Simulation summary

With hybrid DFT (HSE06), we obtain for monoclinic GaAl2N3 (space group Cc) a formation energy of -1.2 eV per atom.

When BiTaO4 (P-1) is measured, the band gap is 3.06 eV (powder, UV-vis diffuse reflectance). With TASK, we obtain for triclinic BiTaO4 a computed widest gap near the Fermi level of 4.008 eV and a computed gap between filled and empty levels of 4.008 eV.

With DFT-PBEsol, we obtain for the (11-20) face of hexagonal RuIr (space group P-6m2) (5.4 Å thick film) a density of states within about 0.2 eV of the Fermi level of 1.471 states/eV per atom.

Calculations on tetragonal Fe4Al3 (space group I4/mmm) with MEAM (force field) yield a lowest optical phonon at the zone centre (negative if imaginary) of 100.9 cm⁻¹.

Calculations on a neutral missing palladium atom in rhombohedral Ta2PdC (space group R-3m) (simulation box of 28 atoms) with DFT (r2SCAN) yield a mean outward shift of the defect site's first shell of neighbours of 0.004 Å and a largest shift of a host atom of 0.049 Å.

With AM05, we obtain for the (100) face of tetragonal HfRhNiZn (space group I-4m2) (8.1 Å thick film) a work function of 3.9 eV.

With DFT-PBEsol, we obtain for the (11-20) face of rhombohedral FrCrSe2 (space group R-3m) (3.9 Å thick film) a net magnetic moment of 0.8 μB per atom.

Calculations on orthorhombic Pt5Zn6 (space group Immm) with DFT-PBEsol yield a density of states within about 0.4 eV of the Fermi level of 0.250 states/eV per atom.

Calculations on V substituting for Fe in L12 Fe3Ga (space group Pm-3m) (1 in 24) with DFT-PBEsol (remark: doubtful) yield a density of states within about 0.4 eV of the Fermi level of 0.678 states/eV per atom, a spin polarisation near the Fermi level of -23.05 %, a net spin moment of the cell of 49.52 μB and a largest spin moment on one atom of 2.421 μB.

With DFT (r2SCAN), we obtain for the (110) face of cubic TiAuAl (space group F-43m) (12.8 Å thick film) a work function of 4.2 eV.

Calculations on Mn3Fe2Co (space group Cmm2) with MACE-MPA-0 (machine-learned potential) yield a formation energy of 0.1 eV per atom.

With HSE06+D3, we obtain for a 2D sheet of monoclinic CuF3 (space group C2/m) (number of layers: 1) a mean distance to the nearest neighbour of 1.896 Å, a height between the outermost atoms of 2.041 Å and a lattice constant a of 5.013 Å.